Simulation summary

With evGW@r2SCAN, we obtain for La2SiO5 (I41/amd) a computed smallest direct gap of 4.968 eV. Calculations on CdPb3S4 (cadmium lead sulfide) (R3m) (0.5 GPa) with HSE06 yield a computed smallest direct gap of 2.033 eV. Calculations on NaBO2 (Cmc21) (-3% uniaxial strain along [010]) with HSE06 yield a computed smallest direct gap of 5.794 eV, an E_strain of 2.142 meV atom⁻¹ and a uniaxial stress (tension positive) of -1.623 GPa. With HISS+SOC, we obtain for RbSnH (rubidium tin hydride) (P2_1/m) (same cell size and shape as KSnH) a computed smallest direct gap of 1.216 eV. With r2SCAN, we obtain for Cs2KInBr4 (cesium potassium indium bromide) (P2/m) (6 GPa) a computed smallest direct gap of 2.821 eV. With LDA, we obtain for silicon tetrahydride (C2/c) (8 GPa) a computed smallest direct gap of 4.552 eV. With r2SCAN, we obtain for scheelite-type barium tungsten oxide (I4_1/a) (4.5 GPa) a computed smallest direct gap of 5.301 eV. Calculations on NaAg3HfS4 (sodium silver hafnium sulfide) (P-43m) with MS2 yield a computed smallest direct gap of 2.006 eV. With HSE06, we obtain for gallium orthoniobate (F-43m) (uniaxially strained by +1.5% along [110], zero transverse strain) a computed smallest direct gap of 6.531 eV. With DD-RSH-CAM, we obtain for ZnTlAlSeTe3 (P1) a computed smallest direct gap of 1.360 eV. With PBEsol, we obtain for InGa3N4 (P-4m2) (+2.25% uniaxial strain along [100], other dimensions held) a computed smallest direct gap of 0.692 eV. As measured, InGa3N4 (alloy, P63mc) has a band gap of 2.55 eV (film, 105 nm, 295 K, optical transmission). Calculations on Ag4STe3Zr (Cm) with WC yield a computed smallest direct gap of 1.657 eV. Calculations on Mg5Zn2O7 (magnesium zinc oxide) (I4/mmm) (2.5 GPa) with HSE06 yield a computed smallest direct gap of 5.409 eV. With HSE06, we obtain for mercury difluoride (Pnma) (uniaxial strain ∥ [100]: +2%) a computed smallest direct gap of 2.678 eV, an E_strain of 1.381 meV atom⁻¹ and a uniaxial stress (tension positive) of 1.559 GPa. Calculations on gamma-gallium monoselenide (R3m) with HSE06+D3(BJ) yield a computed smallest direct gap of 1.855 eV. Experiment gives it a band gap of 2.01 eV (295 K, photoluminescence peak). With HISS, we obtain for bismuth oxytelluride (I4/mmm) a computed smallest direct gap of 2.033 eV. Calculations on alpha-zinc pyrovanadate with r2SCAN+D3(BJ) yield a computed smallest direct gap of 2.899 eV. With sX-LDA, we obtain for Be3Hg2ZnS6 (beryllium mercury zinc sulfide) (P3m1) ((0001)-plane biaxial strain: -3.6%) a computed smallest direct gap of 0.390 eV, an E_strain of 22.64 meV atom⁻¹ and a direction-averaged in-plane stress σip (positive for tension) of -5.602 GPa. With BEEF-vdW, we obtain for wurtzite magnesium selenide (P6_3mc) a computed smallest direct gap of 2.697 eV. In experiments on MgSe (zinc blende, F-43m), the band gap is 4.05 eV (300 K). With r2SCAN+D3(BJ), we obtain for Li6YLuP4 (lithium yttrium lutetium phosphide) (C2/m) a computed smallest direct gap of 0.485 eV. Calculations on Pb5SnTe6 (lead tin telluride) (C2/m) ((100)-plane biaxial strain: +1.5%) with HISS yield a computed smallest direct gap of 0.953 eV, an E_strain of 3.102 meV atom⁻¹ and a direction-averaged in-plane stress σip (positive for tension) of 0.978 GPa. Calculations on Lu3CuO6 (lutetium copper oxide) (P-1) (uniaxial strain ∥ [100]: +2%) with HSE06 yield a computed smallest direct gap of 2.483 eV, an E_strain of 2.686 meV atom⁻¹ and a uniaxial stress (tension positive) of 3.449 GPa. With HSEsol, we obtain for SnSiGe2 (Pmm2) (at 4.5 GPa) a computed smallest direct gap of 0.691 eV. Calculations on Cd3ZnSe4 (cadmium zinc selenide) (P-43m) with LDA yield a computed smallest direct gap of 0.418 eV. Calculations on Al2Se5 (aluminum selenide) (I4/m) (uniaxially strained by +2% along [100], zero transverse strain) with GW (G₀W₀@HSE06) yield a computed smallest direct gap of 2.920 eV. Calculations on KSbTe2 (R3m) with HSE06 yield a computed smallest direct gap of 1.687 eV. Calculations on CGe3Si6 (Cm) (uniaxially strained by +3% along [001], zero transverse strain) with HSE06 yield a computed smallest direct gap of 0.984 eV, an E_strain of 11.43 meV atom⁻¹ and a uniaxial stress (tension positive) of 6.373 GPa. With GW (G₀W₀@r2SCAN), we obtain for MgS3Se2Zn4 (R3m) (uniaxial strain ∥ [1-100]: +3.6%) a computed smallest direct gap of 2.840 eV. With HSE06, we obtain for RaS2 (C2/c) (+1.6% biaxial strain in the (001) plane) a computed smallest direct gap of 2.937 eV, an E_strain of 2.391 meV atom⁻¹ and a direction-averaged in-plane stress σip (positive for tension) of 0.739 GPa. With HISS, we obtain for Bi2GeO5 (Cmc21) (+2% biaxial strain in the (001) plane) a computed smallest direct gap of 4.486 eV. When Bi2GeO5 (orthorhombic, Cmc21) is measured, the optical gap is 3.35 eV (powder, nanostructure, from absorption edge near 370 nm, nanosheet microflowers, UV-vis diffuse reflectance). Calculations on SrMg2P2 (strontium magnesium phosphide) (P-3m1) with DSH yield a computed smallest direct gap of 3.241 eV. Calculations on AlBAs2 (P-4m2) (+1.5% biaxial strain in the (001) plane, other dimensions held) with PBEsol yield a computed smallest direct gap of 0.429 eV.